First-principles data

Compound & Space group & System & Method & Remark & Result & measured \\
\hline
KHS(010) slab & P2$_1$/m, no. 11 & film thickness 4.9 Å & DFT-PBEsol & - & E$_{vac}$ − E$_{CBM}$ 1.83 eV & - \\
L10 PdPt & P4/mmm & - & DFT (r2SCAN) & doubtful & DOS near E$_F$ (about ±0.4 eV) 1.471 states/eV per atom & - \\
Ti3Se4 & P63/m & (0001) surface, 3.6 Å film & DFT (LDA) & - & WF 4.82 eV & - \\
NiAl & C2/m, no. 12 & - & SevenNet-0 (machine-learned potential) & - & E$_f$ -0.53 eV atom⁻¹ & NiAl (Pm-3m): formation enthalpy -117.6 kJ/mol, or -0.60927 eV/atom (298 K) \\
lonsdaleite Si(11-20) slab & - & slab thickness 11.5 Å, H-passivated & DFT-PBEsol & - & IP 4.61 eV & - \\
α-quartz SiO2 & P3221 & - & PBE+D3 & doubtful: it includes the strain energy of another functional's geometry & E$_f$ -2.73 eV atom⁻¹ & formation enthalpy -910.6 kJ/mol (298.15 K, CODATA key value) \\
TiMo$_2$(010) slab & Fmmm, no. 69 & film thickness 11.4 Å & DFT-PBE & - & average nearest-neighbor distance 2.689 Å; slab thickness between the outermost nuclei 9.172 Å; closest atom–atom distance 2.640 Å & - \\
ZnSiN2 & R3m & Ga substituting for Zn, 1 in 7 & DFT-PBE & doubtful & total spin magnetic moment of the cell 0.220 μ_B; maximum site-projected spin moment 0.010 μ_B & - \\
Ta$_3$MoSe$_8$ & Cm, no. 8 & - & rev-vdW-DF2 & - & DOS near E$_F$ (about ±0.4 eV) 0.609 states/eV per atom & - \\
Nb$_2$OC & Imm2, no. 44 & neutral vacant Nb site (next to 4 C and 2 O), 36-atom cell, μ$_i$ = μ$_i$(pure element) & DFT-PBEsol & - & energy of formation 4.05 eV & - \\
thortveitite-type Sc$_2$Si$_2$O$_7$(110) slab & - & film thickness 15.2 Å & DFT-PBE & doubtful: it includes the strain energy of another functional's geometry & surface energy σ 0.78 J/m^2 & - \\
Zr2CN & P-3m1 & - & SCAN & - & DOS near E$_F$ (about ±0.4 eV) 0.216 states/eV per atom & - \\
Cd$_5$S$_3$SeTe(11-20) slab & R3m, no. 160 & film thickness 8.5 Å & DFT (r2SCAN) & - & surface energy σ 0.33 J/m^2 & - \\
CsO$_3$Cl(100) slab & Pmn2$_1$, no. 31 & film thickness 9.8 Å & DFT-PBE & - & average nearest-neighbor distance 1.843 Å; slab thickness between the outermost nuclei 8.581 Å; closest atom–atom distance 1.506 Å & - \\
InGa5As5Sb & P3m1 & - & DFT-PBE & - & computed energy gap between occupied and unoccupied states 0.000 eV & - \\
MgMn$_2$O$_4$ & Fddd, no. 70 & - & DFT-PBEsol & - & a-axis length 7.964 Å; cell length b 8.096 Å; cell parameter along the c axis 9.314 Å & - \\
NbSe$_2$ & P6$_3$/mmc, no. 194 & neutral vacant Se site (site 2 of 2), supercell of 36 atoms, under niobium-rich conditions & vdW-DF-C09 & doubtful: it includes the strain energy of another functional's geometry & energy of formation 1.64 eV & - \\
Ga$_2$AlSb$_3$(11-20) slab & P3m1, no. 156 & film thickness 6.6 Å & PW91 & doubtful: the gap is so narrow that the bands may be crossed or inverted & computed E$_g$^dir 0.498 eV & - \\
InGa3N4 & P63mc & neutral Ga interstitial, 48-atom cell & hybrid DFT (HSE06) & - & computed max. energy gap near E$_F$ 1.736 eV; computed energy gap between occupied and unoccupied states 0.103 eV; total spin magnetic moment of the cell 0.981 μ_B; maximum site-projected spin moment 0.096 μ_B & InGa3N4 (alloy, P63mc): band gap 2.55 eV (film, 105 nm, 295 K, optical transmission) \\
HfZr(11-20) slab & P-6m2, no. 187 & film thickness 4.8 Å & DFT-PBE & - & WF 3.30 eV & - \\
InScO3 & C2/m & - & DFT-PBE & - & mean atomic volume 13.1 Å³ per atom & - \\
Na3CoF6 & Fm-3m & - & DFT-PBEsol & doubtful & DOS near E$_F$ (about ±0.4 eV) 0.438 states/eV per atom; spin polarization near E$_F$ -77.66 % & - \\
CuZnS$_4$ & P2$_1$/c, no. 14 & - & DFT-PBEsol & - & mean atomic volume 16.3 Å³ per atom & - \\
PtAuSn$_2$ & P-3m1, no. 164 & - & PET-OMAD-S (machine-learned potential) & - & mean atomic volume 21.1 Å³ per atom & - \\
CSi$_7$ & Pmm2, no. 25 & substitutional In impurity at the C site, 1 of 4 replaced & DFT (r2SCAN) & - & substitutional energy 0.25 eV & - \\
Ni$_2$MnGa(100) slab & I4/mmm, no. 139 & film thickness 3.7 Å & DFT (LDA) & doubtful: it includes the strain energy of another functional's geometry & surface energy σ 2.27 J/m^2 & - \\
B$_3$AlP$_4$ & P-4m2, no. 115 & - & DFT-PBEsol & - & a-axis length 3.323 Å; cell parameter along the c axis 9.782 Å & - \\
In2Ga4AsP5 & Cm & - & DFT (r2SCAN) & - & mean atomic volume 22.4 Å³ per atom & - \\
LiZnPS4 & I-4 & (100) surface, 11.4 Å film & HSE06@PBE & - & IP 7.01 eV & - \\
BiSbSeTe$_2$ & R3m, no. 160 & sheet, 3-layer & hybrid DFT (HSE06) & doubtful & IP 4.36 eV & - \\
Ge$_5$C(100) slab & Imm2, no. 44 & film thickness 5.7 Å & DFT-PBE & - & surface energy σ 0.90 J/m^2 & - \\
delta-CsPbI$_3$(010) slab & Pnma, no. 62 & film thickness 9.5 Å & revPBE & - & E$_{vac}$ − E$_{CBM}$ 2.62 eV & - \\